We ran PET-OMat-S (machine-learned potential) on Cs2Lu2Bi2S (#139) (+0.8% axial strain in the [100] direction) and found that its volume is 38.8 Å³/atom. When Pb2ZrTaO6 (Fm-3m) is calculated with HSE, the volume is 13.8 Å³/atom. As measured, FeCo2Ga (Fm-3m) has a volume of 11.80 Å³/atom (diffraction). When FeCo2Ga (#225) is calculated with r²SCAN, the volume is 11.4 Å³/atom. We ran r²SCAN on La4CoNi3O10 (#2) and found that its volume is 12.7 Å³/atom. We ran GGA-PBEsol on LuNiIn2 (#63) and found that its volume is 19.5 Å³/atom. When MnFe2Ge3 (Cmmm) is calculated with PET-OMat-S (machine-learned potential), the volume is 14.7 Å³/atom. When AgAuBi8 (#21) is calculated with GGA-PBEsol, the volume is 29.0 Å³/atom. When ZnCd2S2Se (#107) is calculated with MACE-MPA-0 (machine-learned potential), the volume is 20.7 Å³/atom. We ran GGA-PBEsol on In2Li2SrP2 (#166) and found that its volume is 21.1 Å³/atom. We ran PET-MAD-S 1.6 (machine-learned potential) on WAs2 (Cmc21) (-1.5% uniaxial strain along [001]) and found that its volume is 17.1 Å³/atom. Measurements on LiBiO2 (Ibam) find a volume of 14.51 Å³/atom (diffraction). We ran r²SCAN on LiBiO2 (#194) and found that its volume is 16.9 Å³/atom. We ran r2SCAN+D3(BJ) on Pt2S3Te (#12) and found that its volume is 21.2 Å³/atom. When I (Cmce) is measured, the volume is 41.15 Å³/atom (100 K, diffraction). We ran optB88-vdW on I (#139) and found that its volume is 41.2 Å³/atom. We ran MS1 on A15 Nb3Al (#223) and found that its volume is 17.3 Å³/atom. As measured, CoGa (Pm-3m) at ambient pressure has a volume of 11.98 Å³/atom (diffraction). We ran GGA-PBEsol on B2 CoGa (Pm-3m) (at 10 GPa) and found that its volume is 10.9 Å³/atom. In experiments on unstrained FeGa3 (P42/mnm), the volume is 16.12 Å³/atom (diffraction). When FeGa3 (#136) (+1.5% axial strain in the [100] direction) is calculated with r²SCAN, the volume is 15.6 Å³/atom. We ran r²SCAN on BaSr2O3 (#71) (Immm site ordering) and found that its volume is 18.5 Å³/atom. When Nb2Re2S5Te3 (#156) is calculated with r2SCAN+D3(BJ), the volume is 20.6 Å³/atom. When W3TiC2Ge2 (#156) is calculated with HSE, the volume is 13.1 Å³/atom. We ran LDA on NpB2Si (R-3m) and found that its volume is 14.2 Å³/atom. When Pd5ZnBi (#123) ((001) in-plane biaxial strain of +1%) is calculated with PET-MAD-S 1.6 (machine-learned potential), the volume is 17.2 Å³/atom. We ran WC on HfPtIn5 (P4/mmm) and found that its volume is 21.7 Å³/atom. When GdAg2Zn (#15) is calculated with GGA-PBEsol, the volume is 19.6 Å³/atom. In the lab, AgGaS2 (I-42d) shows a volume of 21.15 Å³/atom (diffraction). We ran PET-MAD-S 1.6 (machine-learned potential) on chalcopyrite AgGaS2 and found that its volume is 21.5 Å³/atom.